According to DFT-LDA, orthorhombic SnCSi (Imm2, orthorhombic) (+2.4% biaxial (001) strain at constant perpendicular cell length) has an electronic DOS in a window of about ±0.2 eV centered on the Fermi energy of 0.181 states/eV per atom, an E_strained − E_unstrained of 15.12 meV per atom and an average in-plane stress (tensile positive) of 5.778 GPa.
At the r2SCAN meta-GGA level, Fe5Co (P-62m) shows a calculated energy gap of 0.00 eV.
According to HSE06 hybrid DFT, monoclinic K2NaLiCu4Se4 (C2/m, monoclinic) has a crystal density of 4.375 g/cm3, an average nearest-neighbor distance of 2.654 angstrom, a unit cell dimension a of 18.59 angstrom, a b-axis length of 4.160 angstrom, a unit-cell edge length c of 7.218 angstrom and a lattice parameter β (conventional cell) of 112.8 degrees.
According to HISS, rhombohedral HfSeH2 (R3m, rhombohedral) (remark: without LO-TO splitting) has a top zone-centre optical mode of 1456 cm⁻¹.
At the DFT (PBEsol) level, α-quartz SiO2 (P3221) shows a calculated minimum direct band gap of 5.991 eV. In the lab, SiO2 (P42/mnm) shows an optical gap of 8.75 eV (single crystal, 290 K, optical absorption threshold).
According to WC, tetragonal Ag2TeI4 (I4/m, tetragonal) (remark: doubtful: it includes the strain energy of another functional's geometry) has an E_form of -0.28 eV atom⁻¹.
At the HSE06 hybrid DFT level, rhombohedral Li4SrSb2 (R-3m, rhombohedral) shows an E_form of -0.89 eV atom⁻¹.
At the rVV10 level, Ac2YTl3Te6 (C2/m) (remark: doubtful: it includes the strain energy of another functional's geometry) shows an E_form of -1.08 eV atom⁻¹.
At the TM level, Ga3AlP2N2 (Pm) shows an electron effective mass of 0.20 m_0.
At the r2SCAN meta-GGA level, CaAl3Zn (I4mm) shows a (ρλ)_c of 64.91 10⁻¹⁶ Ω m².
According to DD-PBE0, monoclinic SnGeS4 (P21, monoclinic) has a calculated energy gap of 3.22 eV.
At the MACE-MPA-0 (machine-learned potential) level, hexagonal CoSiN2 (P63/mmc, hexagonal) (with the lattice vectors of CoCN2) (remark: without LO-TO splitting) shows a top zone-centre optical mode of 1194 cm⁻¹.
According to HSEsol, trigonal PbZnSSe (P3m1, trigonal) has a calculated minimum direct band gap of 1.913 eV.
At the r2SCAN meta-GGA level, trigonal SrMg2N2 (P-3m1, trigonal) shows an average volume per atom of 14.3 A^3/atom.
At the DFT (PBEsol) level, hexagonal NaRh3B (P6/mmm, hexagonal) shows an E_form of -0.02 eV atom⁻¹.
At the PET-OMat-S (machine-learned potential) level, Sr3La3AlGa2Si3 (C2) (remark: without LO-TO splitting) shows a top zone-centre optical mode of 311 cm⁻¹.